* LaTaO₄ (lanthanum tantalate) [No. 4]: HSEsol low-frequency dielectric constant 40.3 [lab value: LaTaO4 (monoclinic P21/c): static permittivity = 21.2 (ceramic, 300 K, infrared reflectivity fit)]
* Pb₂BeSi₂O₇ [No. 113]: r2SCAN low-frequency dielectric constant 16.8
* NaBa₈Cu₃(AsO₄)₇(SO₄) [No. 1]: r2SCAN+U, with HSE06's ε∞ low-frequency dielectric constant 7.2
* BeSiN₂ (beryllium silicon nitride) [No. 26]: HSE06 low-frequency dielectric constant 8.3